Calculated properties

When C₄Hf₂SiTi (P3m1) (P3m1 order with 30% unlike pairs) is calculated with PET-OMat-S (machine-learned potential), the formation energy is -0.2 eV per atom.
When C₂H₆Zn (P2₁/c) (at 2 GPa) is calculated with HSE12s (remark: doubtful), the hole effective mass (harmonic mean over directions) is 1.908 m₀.
We ran DFT (r2SCAN) on B₄CoFe₂Ni (Pm) (Amm2 order) and found that its net magnetization is 0.3 μ_B/atom.
We ran hybrid DFT (HSE06) on O₃PbZr (P2₁/m) (+1.2% uniaxial strain along [010]) and found that its theoretical smallest direct gap is 4.241 eV, its strain energy per atom is 0.771 meV per atom and its uniaxial stress (+ tensile, − compressive) is 1.645 GPa.
We ran DFT (PBEsol) on B₂Cr (Cmmm) (spins 90° spiral) and found that its largest local magnetic moment (spin contribution) is 1.118 μ_B, its energy relative to the ferromagnetically initialized state is -29.40 meV per Cr atom and its density of states within about 0.4 eV of the Fermi energy is 0.597 states/eV per atom. Experimentally, B2Cr (hexagonal C32 (AlB2-type), P6/mmm) has an ordered moment of 0.5 μB (single crystal, for Cr, neutron scattering).
When 1T-Te₂Ti (-0.5% uniaxial strain along [11-20]) is calculated with HSE06+D3(BJ), the density of states within about 0.2 eV of the Fermi energy is 0.311 states/eV per atom, the mean Fermi velocity ⟨vF⟩ is 5.623 10⁵ m/s, the strain energy per atom is 0.149 meV per atom and the uniaxial stress (+ tensile, − compressive) is -0.396 GPa.
When Co4PdNi (Cm) is calculated with EAM (force field), the lowest Γ-point phonon frequency excluding acoustic modes (imaginary reported as negative) is 108.8 cm⁻¹.
We ran optB86b-vdW on Al₂B₂Fe (P4/mbm) and found that its density of states within about 0.2 eV of the Fermi energy is 0.381 states/eV per atom, its spin polarisation in the vicinity of the Fermi level is 9.50 % and its largest local magnetic moment (spin contribution) is 0.112 μ_B.